DFT results

Within HSE06, Sc2AsPO6 (space group R3m) (remark: doubtful: it includes the strain energy of another functional's geometry) is found to have a formation enthalpy of -2.57 eV per atom.

Within PET-OMat-S (machine-learned potential), PtCuIn4 (space group I422, no. 97) is found to have a bulk modulus B of 86 GPa.

CsRbLa2O4 (space group P-6m2) (+1.5% biaxial strain in the (0001) plane) was studied in r2SCAN+D3(BJ), where its volume per atom equals 20.6 A^3/atom.

Within rMS-RPBEl, HfScIn (space group P4/nmm, no. 129) is found to have a formation enthalpy of -0.25 eV per atom.

L12 PtPd3 (space group Pm-3m) (-3% biaxial strain in the (001) plane) was studied in HSE06, where its density of states within about 0.2 eV of the Fermi energy equals 1.231 states/eV per atom, its strain energy per atom equals 7.909 meV per atom and its average in-plane stress (σxx + σyy)/2 (tensile > 0) equals -4.439 GPa.

Within B3PW91, Sr2GeSiN4 (space group I-4, no. 82) (using the Ca2GeSiN4 cell parameters) is found to have a calculated smallest valence-to-conduction band gap at the same k-point of 5.677 eV.

Within LDA, TiAgAl6 (space group P4/mmm, no. 123) is found to have a density of states within about 0.2 eV of the Fermi energy of 0.600 states/eV per atom.

Within r2SCAN, Ni4LiCu (space group P2/m) is found to have a volume per atom of 10.8 A^3/atom.

Within PBEsol, AlPbO3 (space group P-31m, no. 162) is found to have a single-crystal elastic constant C33 of 111.8 GPa, a single-crystal elastic constant C44 of 12.97 GPa and a Hill-averaged Poisson ratio of 0.318.

Within PBEsol, MgInAlTe4 (space group I-4, no. 82) (ε_[100] = -1%, uniaxial) is found to have a strain energy per atom of 0.241 meV per atom and a σ (uniaxial, tension positive) of -0.232 GPa.

Nb2SiP (space group P4mm, no. 99) was studied in PET-OMat-S (machine-learned potential) (remark: without LO-TO splitting), where its highest phonon wavenumber at q = 0 (without LO–TO splitting) equals 357 1/cm.

Within PBEsol, Co2NiCu3Sn6 (space group R-3, no. 148) (4 GPa) is found to have a volume per atom of 16.8 A^3/atom.

Within r2SCAN, Ti4RuAlN2 (space group P-6m2, no. 187) is found to have a cell parameter a of 2.954 Å, a unit cell dimension c of 13.34 Å, a calculated density of 5.724 g cm⁻³ and an average nearest-neighbor distance of 2.243 Å.

VPd6In (space group P4/mmm, no. 123) was studied in r2SCAN, where its magnetic moment equals 0.15 Bohr magnetons per atom.

Mg2Al2S3Te2 (space group P-3m1) (-2.4% biaxial strain in the (0001) plane) was studied in optB86b-vdW, where its strain energy per atom equals 10.22 meV per atom and its average in-plane stress (σxx + σyy)/2 (tensile > 0) equals -2.909 GPa.

β-zirconium monosilicide (space group Cmcm, no. 63) (+3% (010) biaxial strain) was studied in OFR2, where its volume per atom equals 18.2 A^3/atom. When unstrained ZrSi (Cmcm) is measured, the volume is 17.49 Å³/atom (diffraction).